Simulation summary

[HISS] C3S8 (space group P-1), at 1.5 GPa: computed energy band gap = 2.4 eV
[r2SCAN] NbTa5Mo6 (space group Immm), at 9 GPa: computed energy band gap = 0.0 eV
[WC] Pb4GeSi7 (space group P3m1): computed energy band gap = 0.0 eV
[r2SCAN+rVV10] NiPd5In4 (space group C2/m), on the lattice of NiAu5In4: computed energy band gap = 0.0 eV
[HISS] zinc monoselenide (space group P6_3mc), uniaxially strained by -2.4% along [11-20], zero transverse strain: computed energy band gap = 3.0 eV; vs observed: unstrained ZnSe (F-43m): band gap = 2.7 eV (bulk)
[SCAN] B1 cadmium(II) telluride, +1.5% (110) biaxial strain, out-of-plane dimension fixed: computed energy band gap = 0.0 eV; vs observed: unstrained CdTe (F-43m): band gap = 1.45 eV (298 K)
[r2SCAN] K4Pt2Te3Se (space group Cm), (100) biaxial strain, ε = -0.8%: computed energy band gap = 1.0 eV
[r2SCANh] Sr2CuGaO3S (space group P4/nmm), +5.4% shear strain between [001] and [110]: computed energy band gap = 1.9 eV; vs observed: unstrained Sr2CuGaO3S (P4/nmm): band gap = 2.43 eV (powder, diffuse reflectance)
[HSE06] LiBaYICl5 (space group P1): computed energy band gap = 5.2 eV
[HSE06] Sc4H11F (space group Cm): computed energy band gap = 0.0 eV
[HSE12s] Ag3Ga2 (space group C2/m): computed energy band gap = 0.0 eV
[HSE06+D3(BJ)] lutetium sesquisulfide (space group R-3m): computed energy band gap = 3.0 eV; vs observed: Lu2S3 (R-3c): band gap = 3.44 eV (295 K, optical absorption edge)
[optB86b-vdW] InMnVH6 (space group P312): computed energy band gap = 0.0 eV
[EV93] Pd4Te3SeBr8 (space group Cm), using the Pd4Te3SeI8 cell parameters: computed energy band gap = 0.9 eV
[optB88-vdW] Zn3AsCl3 (space group Pm): computed energy band gap = 1.0 eV
[HSE06] LaTiO3 (space group P63/mmc): computed energy band gap = 0.0 eV; vs observed: LaTiO3 (phase not stated): band gap = 0.2 eV (antiferromagnetic insulating state, below 125 K)